crystal	symmetry	system	method	remark	result	measured
hexagonal gadolinium sesquioxide	-	uniaxial [1-100] strain of -4.5%, laterally clamped	PBEsol	without LO-TO splitting	highest zone-center phonon 514 cm-1	unstrained Gd2O3 (Ia-3): highest zone-centre phonon 569 cm⁻¹ (powder, Raman)
orthorhombic CrZr2Hf	Pmmm	biaxial ε∥ = -2%, (010) plane	PBEsol	-	computed band gap 0.00 eV	-
Al2PAs	Cm	-	PBEsol	-	static dielectric constant 11.1	-
marcasite-type iron diphosphide	-	biaxial ε∥ = +3%, (001) plane	HSE06	-	computed band gap 1.75 eV	unstrained FeP2 (C18, Pnnm): band gap 0.4 eV